Formula  Symmetry  Case  Functional  Cell volume per atom [Å³/atom]  experiment
trigonal HgZn5S4Se2  P3m1  -  PBEsol  21.3  -
rhombohedral LiH3N3C3O3Cl  R3m  -  PBEsol0  11.5  volume = 11.57 Å³/atom (298 K, diffraction)
BaIrIn2  Cmcm  -1% biaxial strain in the (001) plane  r2SCAN  26.1  unstrained BaIrIn2 (Cmcm): volume = 25.71 Å³/atom (diffraction)
orthorhombic RuTiSi  Pnma  uniaxial strain ε = -2% along [010]  r²SCAN+D3(BJ)  14.1  unstrained RuTiSi (Ima2): volume = 14.16 Å³/atom (diffraction)
C4H6N2S2Si  Pmmn  -  rVV10  12.9  -
orthorhombic VTiTa2O8  Cmmm  -  HSE06  11.2  -
rhombohedral PtAs2O2  R-3m  -  rev-vdW-DF2  16.4  -
CdSnBr6  R-3  -  PBEsol  29.1  -
SC16 GaAs  Pa-3  +2.4% biaxial strain in the (001) plane  PBEsol  21.4  unstrained GaAs (F-43m): volume = 22.59 Å³/atom (diffraction)
monoclinic Zn4Ru2Lu3  C2/m  -  optB88-vdW  18.6  -
TiSiO4  P21  -  PBEsol  17.5  -
Ni2AgCu5  Pmm2  -1% uniaxial strain along [100]  PBEsol  11.7  -
rhombohedral YNaSSe  R3m  -  SevenNet-l3i5 (machine-learned potential)  24.6  -
trigonal NbZr2Hf2S10  P3m1  -  r²SCAN+D3(BJ)  21.8  -
rhombohedral Sn2NaAs2  R-3m  uniaxial strain ε = -1.5% along [1-100]  PBEsol  25.3  unstrained Sn2NaAs2 (R-3m): volume = 25.55 Å³/atom (diffraction)
orthorhombic RhAuGeS4  Imma  (100) biaxial strain, ε = -0.75%  HSE06  18.2  -